First-principles data

PBEsol gives rosiaite-type CaSb2O6 (+0.8% isotropic strain within the (10-10) plane) an average volume per atom of 13.6 Å3/atom. Experimentally, unstrained CaSb2O6 (P-31m) has a volume of 13.27 Å³/atom (294 K, diffraction).
MACE-MPA-0+D3(BJ) (machine-learned potential) predicts that La2Cl3I3 (#38) (under uniaxial strain of +1.5% in the [100] direction) has an average volume per atom of 32.1 Å3/atom.
SevenNet-l3i5 (machine-learned potential) gives TaMoN2 (P-3m1) an average volume per atom of 10.9 Å3/atom.
PET-OMAD-S (machine-learned potential) gives GaSb3N4 (#215) an average volume per atom of 16.5 Å3/atom.
PBE gives cubic perovskite PbSnO3 (Pm-3m) an average volume per atom of 14.4 Å3/atom. In the lab, PbSnO3 (Fd-3m) shows a volume of 15.39 Å³/atom (diffraction).
MACE-MPA-0 (machine-learned potential) gives LaCu2PS2 (#139) an average volume per atom of 22.9 Å3/atom.
LDA gives CuAlCr2S6 (R3) an average volume per atom of 15.9 Å3/atom.
MACE-MPA-0 (machine-learned potential) predicts that Ba4PdO6 (#167) (+2.4% isotropic strain within the (10-10) plane) has an average volume per atom of 18.7 Å3/atom.
PET-OMat-S (machine-learned potential) gives CdZnS2 (P-6m2) (started as Amm2) an average volume per atom of 22.7 Å3/atom.
LDA predicts that rock-salt GaN (-4.5% isotropic strain within the (001) plane) has an average volume per atom of 8.9 Å3/atom. In experiments on unstrained GaN (P63mc), the volume is 11.52 Å³/atom (diffraction).
rVV10 predicts that Ca2SnGeF8 (#99) (external pressure of 3 GPa) has an average volume per atom of 13.4 Å3/atom.
PET-MAD-S 1.6 (machine-learned potential) gives Hf2ZrTiN4 (#25) an average volume per atom of 11.3 Å3/atom.